Compound & Space group & Case & Theory & Bulk modulus B [GPa] & experiment \\
\hline
Fe3CoPdMn & P3m1, no. 156 & - & PBEsol & 147 & - \\
Tl4Bi3Sb & I4/mmm, no. 139 & - & PBEsol & 45 & - \\
Y3Ni2Hg3 & P-62m, no. 189 & - & MACE-MPA-0 (machine-learned potential) & 68 & - \\
Ga4AlN2As3 & Imm2, no. 44 & - & PET-MAD-S 1.6 (machine-learned potential) & 102 & - \\
V2WNb2 & R-3m & - & HSE06 & 211 & - \\
Ta3Nb2Ni & Cmmm, no. 65 & - & MACE-MPA-0 (machine-learned potential) & 198 & - \\
CaPb2S3 & P-3m1, no. 164 & same cell size and shape as CaSn2S3 & r²SCAN & 72 & - \\
Al2O3 & P6_3/mmc, no. 194 & - & LC-ωPBE & 242 & Al2O3 (corundum, R-3c): bulk modulus 257 GPa (298 K, isothermal, K' fixed at 4) \\
Ga5NAs3P & R3m & - & PET-OMat-S (machine-learned potential) & 70 & - \\
Pt2ZnSi2 & C2/m, no. 12 & - & HSE06 & 161 & - \\
Ta2FeCu & P4/mmm & - & PBEsol & 220 & - \\
InTlCl6 & R-3 & - & SOGGA11 & 22 & - \\
Y3ScGa4O12 & Pm & on the lattice of Y3ScAl4O12 & PBEsol & 268 & - \\
Li2NbVS4 & P-6m2 & on the lattice of Li2NbVSe4 & r²SCAN & 43 & - \\
CoTeBr & P3m1, no. 156 & - & rev-vdW-DF2 & 33 & - \\
Ba3Al2In4 & C2/m, no. 12 & - & r²SCAN & 35 & - \\
ScAgTe2 & P3m1, no. 156 & - & HSE06 & 49 & - \\
ZrTi4S10 & P-3m1, no. 164 & - & rVV10 & 41 & - \\
BeZn3S3Se & Cm, no. 8 & - & r²SCAN & 79 & - \\
MoPd4Au3 & I4/mmm, no. 139 & - & PET-OMat-S (machine-learned potential) & 162 & - \\
wurtzite HgS & - & - & r²SCAN & 58 & HgS (P3221): bulk modulus 19.4 GPa (powder, high-pressure X-ray diffraction to 20 GPa) \\
K2CdGeTe4 & I-42m, no. 121 & - & MACE-MPA-0 (machine-learned potential) & 15 & - \\
TiRu4In & F-43m, no. 216 & - & PET-OMat-S (machine-learned potential) & 209 & - \\
Sc2FeSn4Ge2 & I4/mmm, no. 139 & - & r²SCAN & 81 & - \\